First-principles data

Stillinger-Weber (force field) predicts that wurtzite HgTe (hexagonal wurtzite as starting point) has a modulus of rigidity (Hill average) of 14.44 GPa, a VRH-averaged elastic modulus E of 38.89 GPa, an elastic constant C11 of 62.67 GPa, an elastic constant C12 of 33.65 GPa, an elastic constant C13 of 30.61 GPa and an elastic constant C33 of 65.71 GPa. As measured, HgTe (F-43m) has a shear modulus of 14.7 GPa and a Young's modulus of 39.4 GPa (290 K, Hill average from single-crystal stiffnesses).
PBE+D3(BJ) predicts that InTe (C2/m) has a modulus of rigidity (Hill average) of 16.27 GPa, a VRH-averaged elastic modulus E of 41.36 GPa, a structural energy difference relative to the P-6m2 form of -2.90 meV atom⁻¹ and a ν (Hill average) of 0.271.
PET-OMat-S (machine-learned potential) gives NbAl (Cmmm) a modulus of rigidity (Hill average) of 69.24 GPa, a VRH-averaged elastic modulus E of 179.5 GPa, a ν (Hill average) of 0.296, a speed of sound (longitudinal, polycrystalline) of 6.379 km/s, a transverse elastic wave velocity in the polycrystal of 3.434 km/s and a Debye temperature from elastic wave velocities of 444.3 K.
EAM (force field) gives FeCoNi (P3m1) a modulus of rigidity (Hill average) of 55.81 GPa, a VRH-averaged elastic modulus E of 149.6 GPa, an elastic constant C11 of 274.0 GPa, an elastic constant C12 of 114.7 GPa, an elastic constant C13 of 82.62 GPa and an elastic constant C33 of 297.9 GPa. In the lab, FeCoNi (fcc, Fm-3m) shows a shear modulus of 62.1 GPa and a Young's modulus of 162.3 GPa (tensile test).
r2SCAN gives KPdF₃ (Pm-3m) a modulus of rigidity (Hill average) of 20.52 GPa, a VRH-averaged elastic modulus E of 56.76 GPa, an elastic constant C11 of 133.9 GPa, an elastic constant C12 of 54.44 GPa, an elastic constant C44 of 12.75 GPa and a ν (Hill average) of 0.383.
PBEsol+U predicts that Sr₂TiGeO₆ (Fm-3m) has a modulus of rigidity (Hill average) of 119.8 GPa, a VRH-averaged elastic modulus E of 295.9 GPa, an elastic constant C11 of 328.4 GPa, an elastic constant C12 of 114.8 GPa and an elastic constant C44 of 129.4 GPa.
r2SCAN+SOC predicts that Ge₃As₄ (P-43m) has a modulus of rigidity (Hill average) of 35.42 GPa, a VRH-averaged elastic modulus E of 87.79 GPa, an elastic constant C11 of 91.92 GPa, an elastic constant C12 of 38.24 GPa and an elastic constant C44 of 42.65 GPa.
PET-OMat-S (machine-learned potential) gives ZrCoSi₂ (P4/mmm) a modulus of rigidity (Hill average) of 53.64 GPa, a VRH-averaged elastic modulus E of 141.8 GPa, an elastic constant C11 of 184.4 GPa, an elastic constant C12 of 113.0 GPa, an elastic constant C13 of 94.94 GPa and an elastic constant C33 of 219.0 GPa.
PET-OMat-S (machine-learned potential) gives EuZnSiSe₄ (Ama2) a modulus of rigidity (Hill average) of 17.54 GPa and a VRH-averaged elastic modulus E of 44.17 GPa.
PET-OMat-S (machine-learned potential) predicts that NbSiC2 (P3m1) has a modulus of rigidity (Hill average) of 45.43 GPa, a VRH-averaged elastic modulus E of 126.2 GPa, an elastic constant C11 of 316.9 GPa, an elastic constant C12 of 108.4 GPa, an elastic constant C13 of 121.5 GPa and an elastic constant C33 of 382.4 GPa.
MACE-MPA-0 (machine-learned potential) gives Ba₂TaRuO₆ (P4/mmm) a modulus of rigidity (Hill average) of 71.39 GPa, a VRH-averaged elastic modulus E of 185.8 GPa, an elastic constant C11 of 269.2 GPa, an elastic constant C12 of 107.7 GPa, an elastic constant C13 of 116.0 GPa and an elastic constant C33 of 198.8 GPa.
PBEsol predicts that MgZnAl₄O₈ (F-43m) has a modulus of rigidity (Hill average) of 101.5 GPa, a VRH-averaged elastic modulus E of 260.0 GPa, an elastic constant C11 of 280.3 GPa, an elastic constant C12 of 155.7 GPa and an elastic constant C44 of 140.8 GPa.
GFN1-xTB (tight binding) gives Al₄P₃As (Amm2) a modulus of rigidity (Hill average) of 35.75 GPa, a VRH-averaged elastic modulus E of 91.62 GPa, a ν (Hill average) of 0.281, an estimated Vickers hardness (empirical correlation) of 5.399 GPa, a speed of sound (longitudinal, polycrystalline) of 6.631 km/s and a transverse elastic wave velocity in the polycrystal of 3.658 km/s.
MACE-MPA-0 (machine-learned potential) gives Co₁₁Pd₃ (P3m1) a modulus of rigidity (Hill average) of 88.44 GPa, a VRH-averaged elastic modulus E of 230.0 GPa, an elastic constant C11 of 326.6 GPa, an elastic constant C12 of 148.6 GPa, an elastic constant C13 of 104.1 GPa and an elastic constant C33 of 358.7 GPa.
PET-OMAD-S (machine-learned potential) predicts that MgCd₅S₃Se₃ (P3m1) has a modulus of rigidity (Hill average) of 15.09 GPa, a VRH-averaged elastic modulus E of 41.45 GPa, an elastic constant C11 of 75.37 GPa, an elastic constant C12 of 47.48 GPa, an elastic constant C13 of 39.67 GPa and an elastic constant C33 of 85.22 GPa.
PET-OMat-S (machine-learned potential) predicts that WMoN₂ (P3m1) has a modulus of rigidity (Hill average) of 205.5 GPa, a VRH-averaged elastic modulus E of 519.7 GPa, an elastic constant C11 of 618.2 GPa, an elastic constant C12 of 252.1 GPa, an elastic constant C13 of 209.7 GPa and an elastic constant C33 of 737.4 GPa.
RPBE+D3 predicts that InB₃N₄ (P-43m) has a modulus of rigidity (Hill average) of 145.6 GPa, a VRH-averaged elastic modulus E of 368.5 GPa, an elastic constant C11 of 438.9 GPa, an elastic constant C12 of 173.0 GPa and an elastic constant C44 of 154.7 GPa.
GFN1-xTB (tight binding) gives hexagonal-diamond Ge (P63/mmc) (started as lonsdaleite) a modulus of rigidity (Hill average) of 30.49 GPa, a VRH-averaged elastic modulus E of 79.85 GPa, an elastic constant C11 of 113.5 GPa, an elastic constant C12 of 55.85 GPa, an elastic constant C13 of 40.57 GPa and an elastic constant C33 of 127.5 GPa. Experimentally, Ge (Fd-3m) has a shear modulus of 54.6 GPa and a Young's modulus of 141 GPa (single crystal).
MACE-MPA-0 (machine-learned potential) gives La₂Ni₈InGa (P-6m2) a modulus of rigidity (Hill average) of 47.09 GPa, a VRH-averaged elastic modulus E of 125.0 GPa, an elastic constant C11 of 173.1 GPa, an elastic constant C12 of 94.20 GPa, an elastic constant C13 of 83.31 GPa and an elastic constant C33 of 225.6 GPa.
r2SCAN predicts that MnSe (Fm-3m) (remark: not the ground state) has a modulus of rigidity (Hill average) of 39.18 GPa, a VRH-averaged elastic modulus E of 99.28 GPa, an elastic constant C11 of 124.6 GPa, an elastic constant C12 of 44.17 GPa, an elastic constant C44 of 38.52 GPa and a maximum local spin moment of 4.530 μB.
MACE-MPA-0 (machine-learned potential) predicts that Fe₄Co₄CN (P4/mmm) has a modulus of rigidity (Hill average) of 100.0 GPa, a VRH-averaged elastic modulus E of 258.4 GPa, an elastic constant C11 of 370.6 GPa, an elastic constant C12 of 135.7 GPa, an elastic constant C13 of 130.4 GPa and an elastic constant C33 of 329.4 GPa.
GFN1-xTB (tight binding) predicts that Si₇Ge (P-43m) (in the SnSi₇ lattice) has a modulus of rigidity (Hill average) of 43.61 GPa, a VRH-averaged elastic modulus E of 106.8 GPa, an elastic constant C11 of 108.5 GPa, an elastic constant C12 of 42.59 GPa and an elastic constant C44 of 52.62 GPa.
PET-MAD-S 1.6+D3(BJ) (machine-learned potential) predicts that LiAsWO₆ (Imma) has a modulus of rigidity (Hill average) of 99.65 GPa, a VRH-averaged elastic modulus E of 241.3 GPa, a ν (Hill average) of 0.211, a speed of sound (longitudinal, polycrystalline) of 7.318 km/s, a transverse elastic wave velocity in the polycrystal of 4.429 km/s and a Debye temperature from elastic wave velocities of 617.7 K.
EAM (force field) predicts that L12 Cu₃Au has a modulus of rigidity (Hill average) of 24.35 GPa, a VRH-averaged elastic modulus E of 67.80 GPa, an elastic constant C11 of 116.3 GPa, an elastic constant C12 of 98.70 GPa, an elastic constant C44 of 46.64 GPa and a ν (Hill average) of 0.392. As measured, it has a C11 of 190.7 GPa (fcc, single crystal, ordered), a C12 of 138.3 GPa (single crystal) and a C44 of 66.3 GPa (fcc, single crystal, ordered). As measured, Cu3Au (fcc, Fm-3m) has a Young's modulus of 114.74 GPa (polycrystal).